DFT results

r2SCAN+rVV10 gives Cs2TeS3 (P21/c) an electron mass (along b) of 1.9 m_e, an electron mass (at 19° from the normal to the bc plane) of 3.3 m_e and an electron mass (at 19° from c) of 9.0 m_e.

r2SCAN+rVV10 gives NbVS4 (Cmm2) a mean Bader charge (Nb) of 1.81 e, a mean Bader charge (V) of 1.48 e and a mean Bader charge (S) of -0.82 e.

r2SCAN+U+rVV10 gives Ba2VBr6 (#14) a mean Bader charge (Ba) of 1.57 e, a mean Bader charge (V) of 1.34 e and a mean Bader charge (Br) of -0.75 e.

r2SCAN+U gives Fe3(BO3)2 (#58) an elastic constant (C44) of 41.1 GPa, an elastic constant (C55) of 52.1 GPa and an elastic constant (C66) of 43.3 GPa.

Experiment gives C6H5N3O (P21/c) a volume of 9.89 Å³/atom (100 K, diffraction). r2SCAN+rVV10 predicts that C6H5N3O (#14) has a volume of 10 Å³/atom.

r2SCAN predicts that CaFe4Ge6 (#121) has a states at the Fermi level of 0.40 per eV per atom.

r2SCAN+rVV10 gives GaSn2Bi (R3m) a formation energy of 0.1 eV/atom.

r2SCAN+U gives NaMnF4 (#14) a field gradient Vzz (Na) of 1.01 ×10²¹ V/m², a field gradient's asymmetry (Na) of 0.56, a quadrupole coupling size (Na) of 2.54 MHz, a highest NQR line (Na) of 1.34 MHz, a field gradient Vzz (Mn) of -2.32 ×10²¹ V/m² and a field gradient's asymmetry (Mn) of 0.38.

r2SCAN gives Cu13TiSb3S16 (#218) an electrons per atom (filled shells, Cu 3d) of 9.7, a band centre from the valence band top (filled shells, Cu 3d) of -2.21 eV, an electrons per atom (filled shells, Ti 3d) of 3.0, a band centre from the valence band top (filled shells, Ti 3d) of -3.08 eV, an electrons per atom (filled shells, Sb 5s) of 1.5 and a band centre from the valence band top (filled shells, Sb 5s) of -10.97 eV.

r2SCAN predicts that Cu2AgAu2Ga2 (#12) has a reflectance (450 nm) of 59 %, a reflectance (550 nm) of 71 %, a reflectance (633 nm) of 76 % and a reflectance (650 nm) of 77 %.

r2SCAN predicts that Fe6Pd12Zn (#148) has a magnetisation of 0.99 T and a spin polarisation at Fermi level of -54 %.

r2SCAN predicts that LuBi3O6 (#148) has an elastic constant (C15) of -4.8 GPa.

r2SCAN shifted to the HSE06 gap gives LiSrB9O15 (R3c) an onset of direct absorption at 1 per μm of 8.09 eV, a calculated onset above band gap of 0.62 eV, an onset of direct absorption at 10 per μm of 8.97 eV, a direct absorption at 589 nm of 0.00 per μm and an efficiency of an ideal solar cell 0.5 μm thick by direct absorption of 0.0 %.

r2SCAN predicts that Au2SbSe (R-3m) has a resistivity times mean free path along worst axis of 12.6 ×10⁻¹⁶ Ω m².

r2SCAN predicts that K2Y4Cu4Se9 (C2/m) has a band centre from the valence band top (filled shells, Se 4p) of -3.03 eV.

r2SCAN gives Ni9Ga2Te (#123) an absorption of a small sphere in water (400 to 700 nm) of 18 μm²/μm³ and an absorption of a small sphere in water (700 to 1350 nm) of 3.0 μm²/μm³.

r2SCAN gives Sr2Au3GaGe4 (#115) a mean Bader basin volume (Sr) of 18.8 Å³, a mean Bader basin volume (Au) of 25.9 Å³, a mean Bader basin volume (Ga) of 18.6 Å³ and a mean Bader basin volume (Ge) of 20.1 Å³.

r2SCAN + spin-orbit coupling predicts that NaGaSn2F8 (P-1) has a valence spin splitting of 0.00 meV, a valence spin splitting coefficient α of 0.00 eV Å, a conduction spin splitting of 0.00 meV and a conduction spin splitting coefficient α of 0.00 eV Å.

HSE06 predicts that Zn2MnPd2O8 (#12) has a calculated band gap of 2.6 eV.

r2SCAN predicts that Ti4O (#47) has an elastic constant (C44) of 76.7 GPa, an elastic constant (C55) of 105 GPa and an elastic constant (C66) of 87.7 GPa.

r2SCAN gives La2PdAu2 (C2/m) a volume of 25 Å³/atom.

r2SCAN predicts that V8MoRu2 (#12) has an absorption of a small sphere in water (400 to 700 nm) of 8.6 μm²/μm³ and an absorption of a small sphere in water (700 to 1350 nm) of 3.6 μm²/μm³.

r2SCAN+U gives K2BaPu3O12 (#2) a calculated least direct gap of 1.64 eV and a calculated band gap with spin-orbit coupling of 1.13 eV.

r2SCAN gives Ti5Mo4In (#123) a states at the Fermi level per eV per atom of its element (Ti 3d) of 1.10, a states at the Fermi level per eV per atom of its element (Mo 4d) of 1.25, a states at the Fermi level per eV per atom of its element (In 5s) of 0.029 and a states at the Fermi level per eV per atom of its element (In 5p) of 0.35.

r2SCAN gives RhOF (#4) a shear modulus of 56.6 GPa, a Young's modulus of 150 GPa, a Poisson ratio of 0.33, a density of 6.59 g/cm³, a hydrostatic bulk modulus of 139 GPa and a universal anisotropy index of 2.3.

r2SCAN+U predicts that orthoferrite YbFeO3 has a mean Bader basin volume (Yb) of 11.9 Å³, a mean Bader basin volume (Fe) of 7.3 Å³ and a mean Bader basin volume (O) of 12.0 Å³.

r2SCAN predicts that MgAu8Ga2 (#2) has a mean Bader basin volume (Mg) of 5.8 Å³, a mean Bader basin volume (Au) of 20.6 Å³ and a mean Bader basin volume (Ga) of 11.9 Å³.

r2SCAN predicts that ZnGa3ON3 (#1) has a nearest neighbours (Ga–N) of 1.87 Å, a nearest neighbours (Ga–O) of 1.91 Å and a nearest neighbours (Zn–N) of 1.93 Å.

r2SCAN predicts that La4RuZn (#15) has an interband ε2 (3 eV) of 12 and an interband ε2 (5 eV) of 6.4.

r2SCAN+rVV10 predicts that K3Tm3NpS8 (#166) has an electron density of states mass of 7.5 m_e, an effective density of conduction states at 300 K of 5.2e+20 per cm³, a distance to the next conduction band of its spin of 0.04 eV, a hole mass of 9.3 m_e, a hole density of states mass of 6.7 m_e and an effective density of valence states at 300 K of 4.4e+20 per cm³.

r2SCAN+rVV10 shifted to the HSE06 gap predicts that PbN2Cl2 (C2/m) has an onset of direct absorption at 1 per μm of 4.69 eV, a calculated onset above band gap of 0.70 eV, an onset of direct absorption at 10 per μm of 5.18 eV, a direct absorption at 589 nm of 0.00 per μm and an efficiency of an ideal solar cell 0.5 μm thick by direct absorption of 0.0 %.

r2SCAN+rVV10 shifted to the HSE06 gap gives CH3EuO7S (#78) a refractive index at 589 nm (across c) of 1.88 and a refractive index at 589 nm (along c) of 1.82.